DFT-PBE gives A7 elemental antimony (remark: doubtful) a density of states within about 0.2 eV of the Fermi level of 0.064 states/eV per atom. HSE06@PBE gives a freestanding sheet of orthorhombic boron nitride [Fmm2] (3L) an electron affinity of 1.42 eV. When BN (cubic, F-43m) is measured, the electron affinity is -0.3 eV. revPBE predicts that tetragonal NiCoFe [I4mm] has a density of states within about 0.2 eV of the Fermi level of 1.067 states/eV per atom, a mean Fermi velocity of 2.740 10⁵ m/s, a spin polarisation near the Fermi level of -68.10 % and a largest spin moment on one atom of 2.558 μB. DFT-PBEsol predicts that a neutral vacancy on the nitrogen sublattice in trigonal MoZrN₂ [P3m1] (36-atom supercell, -0.5% in-plane biaxial strain, (0001)-oriented in the ordered crystal's frame) has a mean outward shift of the defect site's first shell of neighbours of -0.010 Å and a largest shift of a host atom of 0.121 Å. DFT-PBE predicts that orthorhombic Pd₂GeSi [Pmn2₁] (remark: doubtful: it includes the strain energy of another functional's geometry) has a formation energy of -0.48 eV/atom. AM05 predicts that Au substituting for Pd in C15 Laves phase BaPd2 [Fd-3m] (1 in 16) (remark: doubtful) has a density of states within about 0.4 eV of the Fermi level of 0.335 states/eV per atom. optB88-vdW gives a neutral vacancy on the strontium sublattice (next to 12 Sr) in rhombohedral Sr₄Ba [R3̄m] (supercell size: 35 atoms) a density of states within about 0.4 eV of the Fermi level of 1.299 states/eV per atom. DFT-PBE gives a neutral S vacancy in Zn3CS [R32] (30-atom cell) a mean outward shift of the defect site's first shell of neighbours of -0.293 Å and a largest shift of a host atom of 0.328 Å. DFT-PBE predicts that Sn2ZrTiO6 [P4mm] has a mean electron effective mass of 0.35 m_e. DFT-PBEsol gives the theta-tantalum mononitride (112̄0) surface (5.9 Å thick layer) a surface energy of 3.39 J/m2. DFT (LDA) predicts that the CsCl-type MnV (110) surface (8.0 Å thick layer) (remark: doubtful) has a density of states within about 0.2 eV of the Fermi level of 1.040 states/eV per atom. DFT-PBE predicts that a substitutional zinc impurity at the silicon site (site 2 of 4) in monoclinic Pt₃TiSi₄ [Pm] (substituted fraction x = 1/16) has a substitution energy of 0.40 eV. AM05 gives 2H-barium cobaltate a density of states within about 0.4 eV of the Fermi level of 0.457 states/eV per atom, a spin polarisation near the Fermi level of -67.65 % and a largest spin moment on one atom of 0.777 μB. When it is measured, the ordered moment is 0.53 μB (hexagonal, chains of face-sharing CoO6 octahedra, for Co, neutron powder diffraction). r²SCAN+rVV10 predicts that Td-tungsten telluride (remark: doubtful: it includes the strain energy of another functional's geometry) has a formation energy of -0.10 eV/atom. Measurements on it find a formation enthalpy of -38 kJ/mol (single crystal, 298.15 K, fluorine combustion calorimetry). PBE+D3(BJ) predicts that the B1 aluminium nitride (110) surface (8.6 Å thick layer) has a surface energy of 3.81 J/m2. PBE+D3(BJ) predicts that O substituting for P in Ca2P [R-3m] (under -1% of biaxial strain in the (0001) plane, 14.3% O) has a density of states within about 0.4 eV of the Fermi level of 0.509 states/eV per atom. LDA (VWN) gives NbWSi4 [P21/m] a theoretical band gap of 0.00 eV. DFT-PBEsol predicts that monoclinic SnSi₅ [P2/m] has a volume of 22.1 Å³/atom. DFT-PBE predicts that the (010) surface of VGeO4 [Cmmm] (6.4 Å film) has a net magnetic moment of 0.17 μB/atom. HSE06+D3(BJ) gives a substitutional tin impurity at the gallium site (site 2 of 3) in rhombohedral AlGa₃S₆ [R3] (substituted fraction x = 1/9) a theoretical gap between filled and empty levels of 0.000 eV. DFT-PBE gives tetragonal TaHfBa₂O₆ [P4/mmm] a lattice constant a of 4.160 Å and a lattice constant c of 8.339 Å. DFT-PBE gives monoclinic Ta₃Se₃S [Cm] a density of 10.04 g/cm³, a mean distance to the nearest neighbour of 2.586 Å, a lattice constant a of 14.02 Å, a lattice constant b of 3.316 Å, a lattice constant c of 6.286 Å and a β of the conventional cell of 113.3 °. DFT-PBE gives a neutral vacancy on the iron sublattice in tetragonal PdFeV₂ [P4/mmm] (supercell size: 32 atoms) a mean outward shift of the defect site's first shell of neighbours of -0.019 Å and a largest shift of a host atom of 0.123 Å. DFT-PBE gives a film, in (001) orientation, of AgLi (roughly 9 Å in thickness, outermost Ag sites occupied by Zn) (remark: doubtful) a density of states within about 0.2 eV of the Fermi level of 0.498 states/eV per atom.